Simulation summary

orthorhombic La2AuAlSe5 (space group Cmc2_1) by r²SCAN+rVV10 shifted to the HSE06 gap -> refractive index along the a axis at 589 nm 3.44, refractive index n_b at 589 nm 3.28, refractive index n_c at 589 nm 3.35
RbTlSO4 (space group Cmcm) by r²SCAN shifted to the HSE06 gap -> refractive index along the a axis at 589 nm 1.73, refractive index n_b at 589 nm 1.74, refractive index n_c at 589 nm 1.75
Rb3Mn2GeCl9 (space group P-3m1) by r²SCAN+U+rVV10 shifted to the HSE06 gap -> n_⊥c (λ = 589 nm) 1.92, refractive index n_c at 589 nm 1.91
rhombohedral ZnNi3O7 (space group R-3) by r²SCAN+U shifted to the HSE06 gap -> n_⊥c (λ = 589 nm) 3.33, refractive index n_c at 589 nm 2.72
monoclinic MnPtCl6 (space group C2) by r²SCAN+U+rVV10 shifted to the HSE06 gap -> index of refraction at 589 nm for light polarized 35° from the c-axis 2.14, refractive index at 589 nm for light polarized at 15° to a 2.20, refractive index n_b at 589 nm 2.20
monoclinic Ba2Ti6O11N2 (space group C2/m) by r²SCAN shifted to the HSE06 gap -> index of refraction at 589 nm approximately perpendicular to the bc-plane 2.32, refractive index n_b at 589 nm 2.49, index of refraction at 589 nm for light polarized 6° from the c-axis 2.56
orthorhombic Ag2SnSiS4 (space group Pmn2_1) by r²SCAN shifted to the HSE06 gap -> refractive index along the a axis at 589 nm 3.09, refractive index n_b at 589 nm 2.65, refractive index n_c at 589 nm 2.74
Ba2As2O5 (space group P21/c) by r²SCAN shifted to the HSE06 gap -> index of refraction at 589 nm for light polarized 44° from the c-axis 1.93, refractive index n_b at 589 nm 1.95, refractive index at 589 nm for light polarized at 43° to a 2.07
orthorhombic lead(II) sulfite (space group Pnma) by r²SCAN shifted to the HSE06 gap -> refractive index along the a axis at 589 nm 2.08, refractive index n_b at 589 nm 2.07, refractive index n_c at 589 nm 2.09; vs experimental value: PbSO3 (P21/m): refractive index 2.052 (at 589 nm, immersion liquids)
monoclinic C6H9N3O2 (space group P2_1) by r²SCAN+rVV10 shifted to the HSE06 gap -> refractive index n_b at 589 nm 1.58, refractive index at 589 nm for light polarized at 20° to a 1.73, index of refraction at 589 nm for light polarized 26° from the c-axis 1.78
Ce2(SeO3)3 (space group Pnma) by r²SCAN+U shifted to the HSE06 gap -> refractive index along the a axis at 589 nm 1.92, refractive index n_b at 589 nm 1.85, refractive index n_c at 589 nm 1.88
triclinic ReTcS4 (space group P-1) by r²SCAN+rVV10 shifted to the HSE06 gap -> index of refraction at 589 nm for light polarized perpendicular to the ab-plane 3.11, refractive index n at 8° from [010] (λ = 589 nm) 4.53, refractive index at 589 nm for light polarized at 21° to a 5.12
monoclinic C3H3O3N3 (space group C2/c) by r²SCAN+rVV10 shifted to the HSE06 gap -> refractive index at 589 nm for light polarized at 40° to a 1.41, refractive index n_b at 589 nm 1.80, index of refraction at 589 nm for light polarized 39° from the c-axis 1.82
triclinic C2H12N2O16S3U2 (space group P1) by r²SCAN+rVV10 shifted to the HSE06 gap -> refractive index n at 20° from [010] (λ = 589 nm) 1.69, index of refraction at 589 nm for light polarized 20° from the c-axis 1.69, index of refraction at 589 nm approximately perpendicular to the bc-plane 1.73
Ca3PbTe4 (space group Cmmm) by r²SCAN+rVV10 shifted to the HSE06 gap -> refractive index along the a axis at 589 nm 3.01, refractive index n_b at 589 nm 2.98, refractive index n_c at 589 nm 3.03
orthorhombic CsCo2PaO6 (space group Cmcm) by r²SCAN+U shifted to the HSE06 gap -> refractive index along the a axis at 589 nm 2.08, refractive index n_b at 589 nm 2.18, refractive index n_c at 589 nm 1.87